1. In2MgSrZn2 [P-3m1]: PET-OMAD-S (machine-learned potential) second-order elastic constant C44 13.22 GPa, polycrystalline Poisson's ratio ν (Hill average) 0.330, longitudinal wave speed cL in a polycrystal 3.358 km/s, transverse elastic wave velocity in the polycrystal 1.691 km/s, Debye temperature (elastic) 198.4 K
2. CGe3 [R3m]: PET-OMAD-S (machine-learned potential) second-order elastic constant C44 49.81 GPa, polycrystalline Poisson's ratio ν (Hill average) 0.273, empirical Vickers hardness estimate 7.695 GPa, longitudinal wave speed cL in a polycrystal 5.373 km/s, transverse elastic wave velocity in the polycrystal 3.004 km/s, Debye temperature (elastic) 388.0 K
3. MgPdZnZr [F-43m]: PBEsol second-order elastic constant C44 66.40 GPa, orientationally averaged unscreened plasma frequency 3.518 eV, orientation-averaged ρλ product 17.94 10⁻¹⁶ Ω m², polycrystalline Poisson's ratio ν (Hill average) 0.326, longitudinal wave speed cL in a polycrystal 4.977 km/s, transverse elastic wave velocity in the polycrystal 2.529 km/s
4. Al5AsSb4 [R3m]: MACE-MPA-0 (machine-learned potential) second-order elastic constant C44 22.85 GPa, polycrystalline Poisson's ratio ν (Hill average) 0.299, empirical Vickers hardness estimate 3.879 GPa, longitudinal wave speed cL in a polycrystal 4.701 km/s, transverse elastic wave velocity in the polycrystal 2.516 km/s, Debye temperature (elastic) 273.8 K
5. ClLuO4Sb2 [P4/mmm]: MACE-MPA-0 (machine-learned potential) second-order elastic constant C44 28.32 GPa, polycrystalline Poisson's ratio ν (Hill average) 0.268, longitudinal wave speed cL in a polycrystal 4.552 km/s, transverse elastic wave velocity in the polycrystal 2.562 km/s, Debye temperature (elastic) 342.4 K
6. GaNi2Y [P63/mmc]: SevenNet-0 (machine-learned potential) second-order elastic constant C44 28.99 GPa, polycrystalline Poisson's ratio ν (Hill average) 0.343, longitudinal wave speed cL in a polycrystal 4.321 km/s, transverse elastic wave velocity in the polycrystal 2.113 km/s, Debye temperature (elastic) 277.9 K
7. HgS5SeZn5 [P3m1]: Stillinger-Weber (force field) second-order elastic constant C44 25.62 GPa, polycrystalline Poisson's ratio ν (Hill average) 0.348, longitudinal wave speed cL in a polycrystal 4.889 km/s, transverse elastic wave velocity in the polycrystal 2.362 km/s, Debye temperature (elastic) 285.7 K
8. InMgPt [F-43m]: SOGGA second-order elastic constant C44 23.07 GPa, orientationally averaged unscreened plasma frequency 7.162 eV, orientation-averaged ρλ product 9.636 10⁻¹⁶ Ω m², polycrystalline Poisson's ratio ν (Hill average) 0.382, longitudinal wave speed cL in a polycrystal 3.779 km/s, transverse elastic wave velocity in the polycrystal 1.649 km/s
9. Mo5Zr [P4/mmm]: PET-OMat-S (machine-learned potential) second-order elastic constant C44 71.22 GPa, polycrystalline Poisson's ratio ν (Hill average) 0.323, longitudinal wave speed cL in a polycrystal 5.787 km/s, transverse elastic wave velocity in the polycrystal 2.957 km/s, Debye temperature (elastic) 386.1 K
10. Cs2N3I [P4/mbm]: PET-MAD-S 1.6 (machine-learned potential) second-order elastic constant C44 8.94 GPa, Γ-point frequency of the computational cell's topmost phonon branch 2115 1/cm, polycrystalline Poisson's ratio ν (Hill average) 0.245, longitudinal wave speed cL in a polycrystal 2.585 km/s, transverse elastic wave velocity in the polycrystal 1.502 km/s, Debye temperature (elastic) 159.0 K
11. Al5AsN2P2 [R3m]: PET-OMat-S (machine-learned potential) second-order elastic constant C44 37.61 GPa, polycrystalline Poisson's ratio ν (Hill average) 0.312, empirical Vickers hardness estimate 6.201 GPa, longitudinal wave speed cL in a polycrystal 7.120 km/s, transverse elastic wave velocity in the polycrystal 3.725 km/s, Debye temperature (elastic) 484.2 K
12. C2SiV2W [P63/mmc]: PET-OMat-S (machine-learned potential) second-order elastic constant C44 152.3 GPa, polycrystalline Poisson's ratio ν (Hill average) 0.263, longitudinal wave speed cL in a polycrystal 6.779 km/s, transverse elastic wave velocity in the polycrystal 3.842 km/s, Debye temperature (elastic) 568.4 K
13. CdS3Sn [R-3]: rVV10 second-order elastic constant C44 6.11 GPa, polycrystalline Poisson's ratio ν (Hill average) 0.402
14. InO2SZr4 [P-6m2]: SevenNet-0 (machine-learned potential) second-order elastic constant C44 42.38 GPa, polycrystalline Poisson's ratio ν (Hill average) 0.350, longitudinal wave speed cL in a polycrystal 5.313 km/s, transverse elastic wave velocity in the polycrystal 2.553 km/s, Debye temperature (elastic) 336.7 K
15. wurtzite BeS: PBEsol second-order elastic constant C44 54.31 GPa, Γ-point frequency of the computational cell's topmost phonon branch 643.9 1/cm, polycrystalline Poisson's ratio ν (Hill average) 0.226, longitudinal wave speed cL in a polycrystal 8.736 km/s, transverse elastic wave velocity in the polycrystal 5.201 km/s, Debye temperature (elastic) 707.9 K
16. AsBrTe [P3m1]: PET-OMat-S+D3(BJ) (machine-learned potential) second-order elastic constant C44 9.31 GPa, polycrystalline Poisson's ratio ν (Hill average) 0.227
17. CuInSn [F-43m]: r2SCAN second-order elastic constant C44 24.82 GPa, polycrystalline Poisson's ratio ν (Hill average) 0.337, longitudinal wave speed cL in a polycrystal 3.766 km/s, transverse elastic wave velocity in the polycrystal 1.869 km/s, Debye temperature (elastic) 225.2 K
18. GaP [P42/mnm]: PET-OMAD-S (machine-learned potential) second-order elastic constant C44 36.77 GPa, polycrystalline Poisson's ratio ν (Hill average) 0.296, empirical Vickers hardness estimate 5.255 GPa, longitudinal wave speed cL in a polycrystal 5.511 km/s, transverse elastic wave velocity in the polycrystal 2.969 km/s, Debye temperature (elastic) 356.7 K; vs measured: GaP (F-43m): Poisson's ratio = 0.31 (single crystal), nanoindentation hardness = 10.9 GPa (load 0.01 N), longitudinal speed of sound = 6.33 km/s, transverse speed of sound = 3.75 km/s; GaP (sphalerite, F-43m): Debye temperature = 446 K
19. CaCu3Sc2 [P4/mmm]: PET-OMat-S (machine-learned potential) second-order elastic constant C44 30.01 GPa, polycrystalline Poisson's ratio ν (Hill average) 0.297, longitudinal wave speed cL in a polycrystal 4.735 km/s, transverse elastic wave velocity in the polycrystal 2.545 km/s, Debye temperature (elastic) 318.3 K
20. AgPdY2 [P4/mmm]: PET-OMAD-S (machine-learned potential) second-order elastic constant C44 32.98 GPa, polycrystalline Poisson's ratio ν (Hill average) 0.336, longitudinal wave speed cL in a polycrystal 3.989 km/s, transverse elastic wave velocity in the polycrystal 1.981 km/s, Debye temperature (elastic) 236.8 K
21. MoTaWZr [F-43m]: r2SCAN second-order elastic constant C44 43.13 GPa, polycrystalline Poisson's ratio ν (Hill average) 0.383, longitudinal wave speed cL in a polycrystal 4.576 km/s, transverse elastic wave velocity in the polycrystal 1.992 km/s, Debye temperature (elastic) 257.5 K
22. SnCdS2 [P-3m1]: PET-MAD-S 1.6 (machine-learned potential) second-order elastic constant C44 24.58 GPa, polycrystalline Poisson's ratio ν (Hill average) 0.325, longitudinal wave speed cL in a polycrystal 4.236 km/s, transverse elastic wave velocity in the polycrystal 2.156 km/s, Debye temperature (elastic) 254.3 K
23. α-N2SZr2: PET-OMAD-S (machine-learned potential) second-order elastic constant C44 98.16 GPa, polycrystalline Poisson's ratio ν (Hill average) 0.277, longitudinal wave speed cL in a polycrystal 6.979 km/s, transverse elastic wave velocity in the polycrystal 3.874 km/s, Debye temperature (elastic) 530.5 K
24. InPt6Si [P4/mmm]: SevenNet-0 (machine-learned potential) second-order elastic constant C44 38.20 GPa, polycrystalline Poisson's ratio ν (Hill average) 0.439, longitudinal wave speed cL in a polycrystal 3.899 km/s, transverse elastic wave velocity in the polycrystal 1.291 km/s, Debye temperature (elastic) 174.5 K
25. Mg2Mn2S3Se [R3m]: PBEsol (remark: not the ground state) second-order elastic constant C44 12.93 GPa, largest on-site spin moment 4.243 μB, polycrystalline Poisson's ratio ν (Hill average) 0.380, longitudinal wave speed cL in a polycrystal 5.116 km/s, transverse elastic wave velocity in the polycrystal 2.248 km/s, Debye temperature (elastic) 267.0 K
26. BaCaFSb [P4/nmm]: SevenNet-l3i5+D3(BJ) (machine-learned potential) (remark: doubtful: it relaxed to a cell whose proportions differ from the given one's by over 8%) second-order elastic constant C44 9.15 GPa, polycrystalline Poisson's ratio ν (Hill average) 0.368, longitudinal wave speed cL in a polycrystal 3.354 km/s, transverse elastic wave velocity in the polycrystal 1.530 km/s, Debye temperature (elastic) 165.7 K
27. Ba2O3Sr [P-3m1]: rigid-ion Morse (force field) second-order elastic constant C44 49.24 GPa, polycrystalline Poisson's ratio ν (Hill average) 0.279, longitudinal wave speed cL in a polycrystal 4.259 km/s, transverse elastic wave velocity in the polycrystal 2.357 km/s, Debye temperature (elastic) 290.7 K
28. BInNP [P3m1]: PBEsol second-order elastic constant C44 48.87 GPa, polycrystalline Poisson's ratio ν (Hill average) 0.263, longitudinal wave speed cL in a polycrystal 6.788 km/s, transverse elastic wave velocity in the polycrystal 3.848 km/s, Debye temperature (elastic) 532.3 K
29. Ag3Fe3O4 [R-3m]: PET-OMat-S (machine-learned potential) (remark: not the ground state) second-order elastic constant C44 1.21 GPa, polycrystalline Poisson's ratio ν (Hill average) 0.423
30. IrTa2W [Fm-3m]: HSE06 second-order elastic constant C44 135.0 GPa, polycrystalline Poisson's ratio ν (Hill average) 0.297, longitudinal wave speed cL in a polycrystal 4.955 km/s, transverse elastic wave velocity in the polycrystal 2.664 km/s, Debye temperature (elastic) 349.2 K
31. Li2SnSrTe4 [I-42m]: MACE-MPA-0 (machine-learned potential) second-order elastic constant C44 11.62 GPa, Γ-point frequency of the computational cell's topmost phonon branch 286.8 1/cm, polycrystalline Poisson's ratio ν (Hill average) 0.301, longitudinal wave speed cL in a polycrystal 2.935 km/s, transverse elastic wave velocity in the polycrystal 1.565 km/s, Debye temperature (elastic) 162.8 K
32. CoLaO6Po [P312]: PET-MAD-S 1.6 (machine-learned potential) second-order elastic constant C44 54.28 GPa, polycrystalline Poisson's ratio ν (Hill average) 0.329, longitudinal wave speed cL in a polycrystal 5.514 km/s, transverse elastic wave velocity in the polycrystal 2.786 km/s, Debye temperature (elastic) 389.5 K